crystal & space group & experimental value & functional & remark & result \\
\hline
SiGe & R3m & Si0.5Ge0.5 (diamond-type random alloy, Fd-3m): highest zone-centre phonon = 490 cm⁻¹ (film, 300 K, Raman scattering) & GGA-PBEsol & without LO-TO splitting & top zone-centre optical mode 406 1/cm \\
PdPt3S4 & C2/m & - & PET-MAD-S 1.6 (machine-learned potential) & - & frequency of the lowest Γ-point optical mode (negative values denote imaginary frequencies) -108.3 1/cm \\